With PBE+D3(BJ), we obtain for HfSiS (space group No. 129) (remark: without LO-TO splitting) a highest optical phonon frequency at Γ of 379 cm⁻¹. With DFT-PBE, we obtain for ordered ZnSe0.4Te0.6 (space group No. 119) (remark: without LO-TO splitting) a highest optical phonon frequency at Γ of 211 cm⁻¹. Calculations on B2 RbI (+1% biaxial strain in the (001) plane) with DFT-PBE (remark: without LO-TO splitting) yield a highest optical phonon frequency at Γ of 55 cm⁻¹. In experiments on RbI (Fm-3m), the highest zone-centre phonon is 76 cm⁻¹ (film, far-infrared transmission). Calculations on a two-dimensional crystal of VSe2 (on the lattice of NbSe2) with MACE-MPA-0 (machine-learned potential) (remark: without LO-TO splitting) yield a highest optical phonon frequency at Γ of 284 cm⁻¹. Calculations on In2GaN3 (space group No. 164) with DFT (LDA) (remark: without LO-TO splitting) yield a highest optical phonon frequency at Γ of 574 cm⁻¹. Calculations on MgGeNBi (space group P3m1) with MACE-MPA-0 (machine-learned potential) (remark: without LO-TO splitting) yield a highest optical phonon frequency at Γ of 611 cm⁻¹. Calculations on BaSrTiZrO6 (space group Pmmm) with SevenNet-0 (machine-learned potential) (remark: without LO-TO splitting) yield a highest optical phonon frequency at Γ of 759 cm⁻¹. With DFT-PBE, we obtain for Sr2HfSnO6 (space group No. 87) (remark: without LO-TO splitting) a highest optical phonon frequency at Γ of 766 cm⁻¹. With optB88-vdW, we obtain for ordered Sc0.5In0.5N (space group No. 166) (-4.5% uniaxial strain along [0001], other dimensions held) (remark: without LO-TO splitting) a highest optical phonon frequency at Γ of 597 cm⁻¹. With MACE-MPA-0+D3(BJ) (machine-learned potential), we obtain for ordered MoS1.5Se0.5 (space group No. 156) (+3% uniaxial strain along [1-100]) (remark: without LO-TO splitting) a highest optical phonon frequency at Γ of 467 cm⁻¹. With SevenNet-l3i5 (machine-learned potential), we obtain for Ba3MgP2O (space group No. 123) (remark: without LO-TO splitting) a highest optical phonon frequency at Γ of 446 cm⁻¹. Calculations on Ti2N2O (space group Cmc21) with DFT-r2SCAN (remark: without LO-TO splitting) yield a highest optical phonon frequency at Γ of 879 cm⁻¹. Calculations on InGaPAs (space group No. 115) (-0.75% biaxial strain in the (001) plane) with DFT-PBEsol (remark: without LO-TO splitting) yield a highest optical phonon frequency at Γ of 344 cm⁻¹. Calculations on CsTlF2 (space group P4/mmm) with PET-MAD-S 1.6 (machine-learned potential) (remark: without LO-TO splitting) yield a highest optical phonon frequency at Γ of 201 cm⁻¹. Calculations on GaAl5P5N (space group Cm) with PET-OMat-S (machine-learned potential) (remark: without LO-TO splitting) yield a highest optical phonon frequency at Γ of 548 cm⁻¹. With PET-OMAD-S (machine-learned potential), we obtain for BaWO3 (space group No. 221) (remark: without LO-TO splitting) a highest optical phonon frequency at Γ of 574 cm⁻¹.